Benchmark for NaLi2BO3 (P21/c)

Volume. Calculations give 9.63 Å³/atom with r2SCAN meta-GGA. In the lab it is 9.78 Å³/atom (diffraction).

Density. Calculations give 2.36 g/cm³ with r2SCAN meta-GGA. Measurements give 2.28 g/cm³ (single crystal, directly measured density).